Computed values

Q: What does vdW-DF-cx give for Sr2NF in Fd-3m?
A: The effective mass of electrons is 0.32 m0.

In experiments on C22F14 (C2/m) at ambient pressure, the volume is 12.50 Å³/atom (diffraction).
Q: What does HSE06+D3 give for C22F14 in C2/m (at 8 GPa)?
A: The mean atomic volume is 9.8 A^3/atom.

Experiment gives AlP (sphalerite, F-43m) a formation enthalpy of -166.6 kJ/mol.
Q: What does WC give for AlP in P6_3/mmc?
A: The ΔHf is -0.34 eV per atom.

Task: estimate the DFT-r2SCAN result for Al6CuCoPt4 in I4/mmm (biaxially strained by +0.5% in the (001) plane).
Answer: strain perpendicular to the (001) plane -0.713 %

Task: estimate the DFT-PBEsol result for Ga2ZnSe4 in Fd-3m.
Answer: mean atomic volume 21.5 A^3/atom

Task: estimate the CAM-B3LYP result for Lu2S3 in Pnma.
Answer: calculated smallest direct gap 4.290 eV and median energy of optical transitions 9.391 eV

Task: estimate the DFT-r2SCAN result for SiO2 in Cc (remark: doubtful).
Answer: directional harmonic mean hole mass ⟨1/mh*⟩⁻¹ 2.339 m0

Task: estimate the DFT-PBEsol result for Ga4In3Sb3As4 in R3m (external pressure of 1.5 GPa).
Answer: calculated bandgap energy 0.00 eV

Q: What does N12 give for In3AuNi in P2/m?
A: The calculated bandgap energy is 0.00 eV.

Q: What does DFT-PBEsol give for Al2NiCo in P2_1/m?
A: The DOS within ~0.2 eV of EF is 0.642 states/eV per atom, the shear modulus (VRH average) is 66.14 GPa, the isotropic Young's modulus in the Voigt–Reuss–Hill (VRH) scheme is 174.7 GPa, the Poisson's ratio (Hill) is 0.321, the longitudinal sound speed in the polycrystalline material is 6.499 km s⁻¹ and the aggregate shear-wave velocity VS is 3.340 km s⁻¹.

Q: What does r2SCAN+rVV10 give for Ge8H26Al2N4 in P-1?
A: The calculated smallest direct gap is 3.770 eV.

Q: What does vdW-DF2 give for CH8N4O4Se in P-1 (remark: doubtful)?
A: The directional harmonic mean hole mass ⟨1/mh*⟩⁻¹ is 4.575 m0.

Task: estimate the SevenNet-l3i5 (machine-learned potential) result for La2LuSn2 in Immm (on the lattice of La2ScSn2).
Answer: bulk modulus B 56 GPa

Experiment gives unstrained Sn2Co3S2 (shandite, R-3m) a saturation moment per atom of 0.13 μB.
Task: estimate the vdW-DF2 result for shandite Sn2Co3S2 (biaxially strained by -0.5% in the (10-10) plane).
Answer: net magnetization 0.14 μB per atom

Q: What does DFT (LDA) give for NiHfSr2O6 in P4/mmm (ordered, space group P4/mmm, 33% unlike pairs) (remark: doubtful)?
A: The net magnetization is 0.08 μB per atom.

Task: estimate the r2SCAN+D3(BJ) result for SnWTa2S8 in Cm (external pressure of 1 GPa).
Answer: DOS within ~0.4 eV of EF 0.333 states/eV per atom